{"compound": "Mg6SiSnGe", "space_group": "Imm2, orthorhombic", "method": "PBEsol", "V/N [Å^3/atom]": 23}
{"compound": "Sb2Sn2O7", "space_group": "Fd-3m, cubic", "method": "PBE", "V/N [Å^3/atom]": 14}
{"compound": "Ge2STe", "space_group": "Cm, monoclinic", "method": "PBEsol", "V/N [Å^3/atom]": 23}
{"compound": "thortveitite-type yttrium disilicate", "method": "PBEsol", "V/N [Å^3/atom]": 13, "measured": "volume = 12.92 Å³/atom (280 K, diffraction)"}
{"compound": "InAlPSb", "space_group": "R3m, rhombohedral", "method": "PBE", "V/N [Å^3/atom]": 28}
{"compound": "BaSrCu4O4", "space_group": "I-4m2, tetragonal", "method": "r2SCAN", "V/N [Å^3/atom]": 16}
{"compound": "MgCdZn2Si2O8", "space_group": "C2, monoclinic", "method": "MACE-MPA-0+D3(BJ) (machine-learned potential)", "remark": "doubtful: it relaxed to a cell whose proportions differ from the given one's by over 8%", "V/N [Å^3/atom]": 12}
{"compound": "Y3Th", "space_group": "Pm-3m, cubic", "method": "r2SCAN", "V/N [Å^3/atom]": 33}
{"compound": "AlGa3Te2Se2", "space_group": "P3m1, trigonal", "method": "PBE+D3(BJ)", "V/N [Å^3/atom]": 27}
{"compound": "lithium aluminum telluride", "space_group": "I-42d, tetragonal", "method": "PBEsol", "V/N [Å^3/atom]": 30}
{"compound": "Sr4Al3GaSi4H4", "space_group": "P3m1, trigonal", "method": "r2SCAN", "V/N [Å^3/atom]": 19}
{"compound": "AlSc2InN4", "space_group": "P2/m, monoclinic", "method": "PBEsol", "V/N [Å^3/atom]": 11}
{"compound": "SnWS2TeSe", "space_group": "P3m1", "method": "rVV10", "V/N [Å^3/atom]": 24}
{"compound": "Cs2Ge2I2ClBr3", "space_group": "P1, triclinic", "method": "PET-OMat-S+D3(BJ) (machine-learned potential)", "V/N [Å^3/atom]": 38}
{"compound": "ZnCdHg2S4", "space_group": "P-42m, tetragonal", "method": "Stillinger-Weber (force field)", "V/N [Å^3/atom]": 24}
{"compound": "β-tin germanium", "method": "GFN1-xTB (tight binding)", "V/N [Å^3/atom]": 19, "measured": "Ge (Fd-3m): volume = 22.63 Å³/atom (298 K, diffraction)"}
{"compound": "NbMoSe4", "space_group": "Cm, monoclinic", "method": "r2SCAN+D3(BJ)", "V/N [Å^3/atom]": 21}
{"compound": "Co3NiSi8", "space_group": "Pm-3m, cubic", "method": "PBEsol", "V/N [Å^3/atom]": 13}
{"compound": "TaW", "space_group": "Pm-3m", "method": "PBE", "V/N [Å^3/atom]": 17}
{"compound": "Li2In2TaNb3N8", "space_group": "C222, orthorhombic", "method": "PBE", "V/N [Å^3/atom]": 11}
{"compound": "AlIn3O6", "space_group": "R3, rhombohedral", "method": "PBEsol+D3", "V/N [Å^3/atom]": 11}
{"compound": "rutile titanium dioxide", "method": "PBE", "V/N [Å^3/atom]": 11, "measured": "volume = 10.38 Å³/atom (diffraction)"}
{"compound": "B1 lithium chloride", "method": "PBEsol", "V/N [Å^3/atom]": 16, "measured": "volume = 17.00 Å³/atom (diffraction)"}
{"compound": "vanadium(III) chloride", "space_group": "R-3, rhombohedral", "method": "PBE+D3(BJ)", "V/N [Å^3/atom]": 22, "measured": "volume = 22.62 Å³/atom (diffraction)"}
{"compound": "K3S2O", "space_group": "P3, trigonal", "method": "PBE", "V/N [Å^3/atom]": 27}
{"compound": "ZrAl2Ru3", "space_group": "P-3m1, trigonal", "method": "PBEsol", "V/N [Å^3/atom]": 14}
{"compound": "HfZr3C4", "space_group": "Pm-3m, cubic", "method": "SevenNet-l3i5 (machine-learned potential)", "V/N [Å^3/atom]": 13}
{"compound": "Ga4AlP5", "space_group": "Imm2, orthorhombic", "method": "PBE", "V/N [Å^3/atom]": 21}
{"compound": "LiAlO2", "space_group": "P41212", "method": "PET-OMat-S (machine-learned potential)", "V/N [Å^3/atom]": 11, "measured": "volume = 10.52 Å³/atom (diffraction)"}
{"compound": "Ta5NbC2N", "space_group": "P1, triclinic", "method": "r2SCAN", "V/N [Å^3/atom]": 14}
{"compound": "orthorhombic tridymite (silica)", "space_group": "C2221, orthorhombic", "method": "BKS (force field)", "V/N [Å^3/atom]": 15, "measured": "volume = 15.08 Å³/atom (diffraction)"}
{"compound": "MgZnHg2Te4", "space_group": "I-4, tetragonal", "method": "SevenNet-l3i5 (machine-learned potential)", "V/N [Å^3/atom]": 34}